DFT results

Task: estimate the PET-OMAD-S (machine-learned potential) result for Ag5Zn4Al [P4/mmm].
Answer: average volume per atom 15.3 Å3/atom

Q: What does DFT-PBEsol give for orthorhombic C2Mn4NbPt [Immm, No. 71]?
A: The average volume per atom is 10.4 Å3/atom.

Q: What does DFT-PBEsol give for orthorhombic Hf3Pt6Ti [Amm2, No. 38] (+1% biaxial strain parallel to (001))?
A: The average volume per atom is 17.0 Å3/atom.

Task: estimate the HSE06+D3 result for monoclinic C2HgN2Se2 [P2_1/c, No. 14] ([010] axis strained uniaxially by -1%).
Answer: average volume per atom 22.5 Å3/atom

Q: What does MS0 give for monoclinic La4P2SSb [P2/m, No. 10]?
A: The average volume per atom is 28.9 Å3/atom.

Task: estimate the optPBE-vdW result for C14H4Br6N4 [P-1].
Answer: average volume per atom 15.7 Å3/atom

Task: estimate the PET-OMat-S (machine-learned potential) result for tetragonal MgPb4Se2Te3 [I4mm, No. 107].
Answer: average volume per atom 31.8 Å3/atom

In the lab, Sn2V (Fddd) shows a volume of 20.24 Å³/atom (diffraction).
Q: What does DFT-PBEsol give for tetragonal Sn2V [I4/mcm, No. 140]?
A: The average volume per atom is 19.6 Å3/atom.

Experimentally, Zr3N4 (I-43d) has a volume of 10.94 Å³/atom (diffraction).
Q: What does DFT (LDA) give for c-Zr3N4 [I-43d]?
A: The average volume per atom is 10.6 Å3/atom.

Experiment gives Ir2Sc (Fd-3m) a volume of 16.53 Å³/atom (diffraction).
Task: estimate the DFT-PBEsol result for cubic Laves phase Ir2Sc.
Answer: average volume per atom 16.4 Å3/atom

As measured, TiTe2 (P-3m1) has a volume of 26.76 Å³/atom (diffraction).
Q: What does r2SCAN+D3(BJ) give for 1T-titanium(IV) telluride [P-3m1, No. 164]?
A: The average volume per atom is 27.0 Å3/atom.

Q: What does PET-OMat-S (machine-learned potential) give for Mn2B2Ga [Cmmm]?
A: The average volume per atom is 9.3 Å3/atom.

Q: What does SevenNet-l3i5 (machine-learned potential) give for trigonal Co6Ge2NiSi2 [P3m1, No. 156]?
A: The average volume per atom is 11.9 Å3/atom.

Task: estimate the DFT-PBEsol result for rhombohedral C3Cd2Ta5 [R-3m, No. 166].
Answer: average volume per atom 14.4 Å3/atom

Task: estimate the r2SCAN+D3(BJ)+SOC result for trigonal BiFrKNa [P-3m1, No. 164].
Answer: average volume per atom 44.1 Å3/atom

When C10H4Br2N4S4 (P21/c) at ambient pressure is measured, the volume is 15.41 Å³/atom (296 K, diffraction).
Q: What does r2SCAN+D3(BJ) give for C10H4Br2N4S4 [P21/c] (at 1 GPa)?
A: The average volume per atom is 14.0 Å3/atom.